DFT results

With PBE, we obtain for Be12Pt (I4/mmm, no. 139) a volume of 8.4 Å³/atom.
Calculations on AsTaO4 (Cmmm, no. 65) (P-1 starting geometry) with MACE-MPA-0+D3(BJ) (machine-learned potential) yield a volume of 12.3 Å³/atom.
Calculations on spinel cadmium indium oxide (Fd-3m, no. 227) (+1.6% equibiaxial strain in (001)) with PBE yield a volume of 14.7 Å³/atom. Experimentally, unstrained CdIn2O4 (Fd-3m) has a volume of 13.75 Å³/atom (diffraction).
Calculations on BaSr2Zr3O9 (P4/mmm, no. 123) with SevenNet-l3i5 (machine-learned potential) yield a volume of 15.0 Å³/atom.